Formula, Symmetry, System, Theory, Formation enthalpy [eV atom⁻¹], experiment
AgNbS2, P63/mmc, -, r2SCAN+rVV10, -0.88, -
B2MgO8Si2, Pnma, -, r²SCAN, -2.83, -
Pr2Co2B2Cl, I4/mmm, -, r²SCAN, -0.81, -
Ni2Te4Zr, P-3m1, -, r2SCAN+rVV10, -0.43, -
CoFeNi2P2, P21/m, -, r²SCAN, -0.42, -
Ba2CuN2Ni, P21/c, -, r²SCAN, -0.51, -
PrPt, Cmcm, -, r²SCAN, -1.21, "formation enthalpy = -206.9 kJ/mol (298 K, high temperature calorimetry)"
cesium lithium tungstate, Cc, -, r²SCAN, -2.42, -
TiGeO4, Pnc2, -, r²SCAN, -2.54, -
magnesium tetrafluoroborate, R-3, -, r²SCAN, -3.28, -
GaLiN4Si2, I-4, -, r²SCAN, -1.13, -
Ba2Nb3O10Sr2, I4/mmm, -, r2SCAN+rVV10, -3.16, -
Cl4NbOTl, C2, -, r2SCAN+rVV10, -1.80, -
LiO2Y, Pnma, -, r²SCAN, -3.18, -
AuSiTm, P-6m2, -, r²SCAN, -0.88, -
Cl6Li2Pb, P-31m, -, r2SCAN+rVV10, -1.46, -
Cl4InTl3, Im-3m, -, r2SCAN+rVV10, -1.15, -
Pb2MoO5, C2/m, -, r²SCAN, -1.80, "formation enthalpy = -1274 kJ/mol (298.15 K, solution calorimetry)"
DyMgPd, P-62m, -, r²SCAN, -0.70, -
lead(II) arsenate, C2, -, r²SCAN, -1.45, "Pb3(AsO4)2 (phase not stated): formation enthalpy = -1780.2 kJ/mol (single crystal, 298.15 K)"
BaO7RbScSi2, P21/m, -, r²SCAN, -3.21, -
MnNi5, P2/m, -, r²SCAN, -0.06, -
C2CeTa, Pmmn, -, r²SCAN, -0.46, -
O2SbTh2, I4/mmm, -, r²SCAN, -2.94, -
N5Zr8, P-4m2, -, r²SCAN, -1.52, -
BaN8Na2V4, P4mm, -, r²SCAN, -0.94, -
BiO6Sr2Ta, R3, -, GGA-PBE, -2.54, -
BaSn, Cmcm, -, r²SCAN, -0.85, -
TaVO2(PO4)2, P4/n, no spin, r²SCAN, -2.59, -
AlMg3, Fm-3m, -, GGA-PBEsol, 0.05, -
N2PdTh2, I4/mmm, -, r²SCAN, -1.48, -
BaCdOSe, P63mc, -, r²SCAN, -1.88, -